Simulation summary

## W3Pt3C2 [P-6m2], no spin
r2SCAN meta-GGA results
formation energy: -0.16 eV per atom

## ZnTeO4 [I41md]
r²SCAN+rVV10 results
calculated electronic band gap: 0.00 eV

## B20 RuGe
r2SCAN meta-GGA results
formation energy: -0.27 eV per atom

## CaIrSn2 [Cmcm]
rev-vdW-DF2 results
crystallographic density D_x: 8.77 g cm⁻³
E_hull (compound itself excluded from the hull): -42 meV per atom
D(E_F): 0.39 per eV per atom

## Gd4Y12O23 [P1]
r2SCAN meta-GGA results
remark: the magnetic order is undecided
total magnetic moment per atom: 0.00 μB/atom

## Na3CuO2 [Ibam]
r2SCAN meta-GGA results
formation energy: -1.23 eV per atom

## MnSi [P4/mmm]
r2SCAN meta-GGA results
crystallographic density D_x: 6.20 g cm⁻³
E_hull (compound itself excluded from the hull): 166 meV per atom
cohesive energy per atom: 4.11 eV per atom
D(E_F): 0.51 per eV per atom
lab value: MnSi (P213): density = 5.9 g/cm³ (given as specific gravity)

## Zr3Ta2Ga3C [P63/mcm]
DFT (PBEsol) results
total magnetic moment per atom: 0.00 μB/atom

## Nb4SeS7 [P-3m1]
r²SCAN+rVV10 results
volume: 19.9 Å3/atom

## KLiCe2O5 [I4/mcm]
r2SCAN meta-GGA results
volume: 13.7 Å3/atom

## CrB2O6 [Pnma]
r2SCAN meta-GGA results
crystallographic density D_x: 2.46 g cm⁻³
E_hull (compound itself excluded from the hull): 40 meV per atom
cohesive energy per atom: 5.78 eV per atom

## CuBe3AlO5 [R3m]
r2SCAN meta-GGA results
calculated band gap volume deformation potential: 1.61 eV
dE_g/dP: -7.7 meV per GPa
calculated volume deformation potential of the minimum direct band gap: 1.61 eV

## AgPt2Se4 [P2/m]
the study of doping limits (r²SCAN, against HSE06's band edges) results
n-type dopability limit below the conduction-band minimum (CBM): -0.49 eV
p-type Fermi-level pinning energy above the valence-band maximum: 0.10 eV

## NaHoP4O12 [P21/c]
HSE06 hybrid DFT results
remark: 4f levels left out
calculated smallest valence-to-conduction band separation at the same k-point: 7.70 eV

## CsLiPt8Cd2In13 [P4/nmm]
r2SCAN meta-GGA results
calculated electronic band gap: 0.00 eV

## lutetium disilicate (Lu2Si2O7) [P41212]
HSE06 hybrid DFT results
calculated smallest valence-to-conduction band separation at the same k-point: 7.12 eV
calculated band gap with SOC: 6.99 eV
crystallographic density D_x: 6.65 g cm⁻³
E_hull (compound itself excluded from the hull): 21 meV per atom
lab value: Lu2Si2O7 (C2/m): optical gap = 7.15 eV (10 K, exciton peak in synchrotron VUV luminescence excitation); Lu2Si2O7 (type C (monoclinic), C2/m): density = 6.1 g/cm³ (powder, X-ray density)

## In3SbSe3 [Pnma]
r²SCAN+rVV10 results
incompressibility: 31 GPa

## Mg2Sc2Sn2O9 [P-3c1]
HSE06 hybrid DFT results
formation energy: -2.63 eV per atom

## Ba4ZrS6 [R-3c]
r2SCAN meta-GGA results
formation energy: -2.32 eV per atom

## CaMgSn2S4 [R-3m]
r²SCAN+rVV10 results
volume: 22.5 Å3/atom

## pentavanadium octasulfide (V5S8) [P63/mmc], (10-12) surface
r2SCAN meta-GGA results
surface formation energy: 0.85 J/m^2

## Li2MnN [P6/mmm]
r2SCAN meta-GGA results
total magnetic moment per atom: 0.00 μB/atom

## La3S2F2 [R-3m]
r2SCAN meta-GGA results
crystallographic density D_x: 5.68 g cm⁻³
cohesive energy per atom: 5.81 eV per atom
D(E_F): 0.631 per eV per atom

## Cr2GeO6 [Pnma]
r2SCAN meta-GGA results
formation energy: -2.00 eV per atom

## CdZn3O4 [P21], (1 0 -2) surface
r2SCAN meta-GGA results
surface formation energy: 1.01 J/m^2

## Cs2GaTaSe5 [C2]
r²SCAN+rVV10 results
volume: 31.6 Å3/atom

## Ba3Pt2Te [P63/mmc]
r²SCAN+rVV10 results
formation energy: -1.14 eV per atom

## Sb2SiSe4 [P42/m]
HSE06 hybrid DFT results
calculated smallest valence-to-conduction band separation at the same k-point: 2.47 eV
calculated band gap with SOC: 2.30 eV

## MgCdZn2Te4 [I-42m], (0 0 1) surface
r2SCAN meta-GGA results
surface formation energy: 0.37 J/m^2

## Zr2SnO6 [P42/mnm]
DD-r²SCANH with spin-orbit coupling results
calculated electronic band gap: 5.28 eV

## Nb8Si11As5 [Amm2]
r2SCAN meta-GGA results
volume: 15.8 Å3/atom

## Li2Zn11Ni9Mn2O24 [P-3m1]
r²SCAN+U results
remark: the magnetic order is undecided
total magnetic moment per atom: 0.04 μB/atom